DFT results

CsZnP [P6₃/mmc, No. 194]
functional: DD-RSH-CAM with spin-orbit coupling
theoretical VBM–CBM gap: 1.3 eV

Li₂CaGeO₄ [Pmn2₁, No. 31]
functional: HSE06
theoretical VBM–CBM gap: 6.0 eV

K2AuP [Cmcm]
functional: HSE06
theoretical VBM–CBM gap: 1.5 eV

SbSeI [Pnma]
functional: HSE06
theoretical VBM–CBM gap: 2.1 eV
measured: band gap 1.66 eV

BaAg₂Te₂ [Pnma, No. 62]
functional: HSE06
theoretical VBM–CBM gap: 1.5 eV

Ni2MnGe [Pmmn]
functional: r2SCAN
theoretical VBM–CBM gap: 0.0 eV

Sr2HfZrO6 [I4/m]
functional: HSE06
theoretical VBM–CBM gap: 5.5 eV

CsPbSb [Imm2, No. 44]
functional: r2SCAN
theoretical VBM–CBM gap: 0.8 eV

K₇Ni₄S₂Cl₆ [Cmmm, No. 65]
functional: r2SCAN
theoretical VBM–CBM gap: 0.0 eV

La₃Bi₅O₈Te₄ [Cm, No. 8]
functional: HSE06
theoretical VBM–CBM gap: 1.7 eV

TlPbPS₄ [Pnma, No. 62]
functional: DD-r2SCANH with spin-orbit coupling
theoretical VBM–CBM gap: 2.8 eV

LiCoGeO₄ [Imma, No. 74], ISPIN = 1
functional: r2SCAN+U
theoretical VBM–CBM gap: 3.1 eV

PbSnO2 [P4/nmm]
functional: DD-r2SCANH with spin-orbit coupling
theoretical VBM–CBM gap: 1.3 eV

LuBiO₄ [I4₁/a, No. 88]
functional: HSE06+D3
theoretical VBM–CBM gap: 2.5 eV

Sc₃Hf₂Si₃ [Cmcm, No. 63]
functional: r2SCAN
theoretical VBM–CBM gap: 0.0 eV

RhAsS [Pmn2₁, No. 31]
functional: QSGW
theoretical VBM–CBM gap: 0.6 eV
measured: RhAsS (phase not stated): band gap 1.2 eV

Na₅InO₄ [P4̄m2, No. 115]
functional: r2SCAN
theoretical VBM–CBM gap: 2.2 eV

Mg₃PoSe₂ [Cmc2₁, No. 36]
functional: HSE06
theoretical VBM–CBM gap: 2.8 eV

LiEu3N2 [P-6m2]
functional: r2SCAN
theoretical VBM–CBM gap: 0.0 eV

SrCuScTe₃ [Cmcm, No. 63]
functional: HSE06
theoretical VBM–CBM gap: 0.9 eV

Ca3Ir3Ge5 [R3m]
functional: r2SCAN
theoretical VBM–CBM gap: 0.0 eV

Li₂Ba₂MnO₄F₃ [P4̄2₁m, No. 113]
functional: r2SCAN
theoretical VBM–CBM gap: 2.1 eV

double perovskite Ba₂YSbO₆ [Fm3̄m, No. 225]
functional: HSE06
theoretical VBM–CBM gap: 5.8 eV

Li₄Pt₅O₁₂ [C2/c, No. 15]
functional: DD-r2SCANH with spin-orbit coupling
theoretical VBM–CBM gap: 3.2 eV